In experiments on KPO3 (Pnma), the volume is 17.11 Å³/atom (diffraction). At the r2SCAN meta-GGA level, potassium metaphosphate in Pnma shows a V/N of 16.1 A^3/atom.
According to r2SCAN meta-GGA, Cs2MnAs2 (cesium manganese arsenide) in Ibam has a V/N of 36.7 A^3/atom.
At the r2SCAN meta-GGA level, SrNd2BeO5 (strontium neodymium beryllium oxide) in Pna21 shows a D_calc of 6.77 g/cm^3 and an energy above the convex hull of competing phases of -33 meV/atom.
At the r2SCAN meta-GGA level, Nb5Si4 (niobium silicide) in Pnma shows a D_calc of 6.74 g/cm^3, an energy above the convex hull of competing phases of 40 meV/atom, a cohesive energy of 6.30 eV/atom and a D(EF) of 0.54 per eV per atom.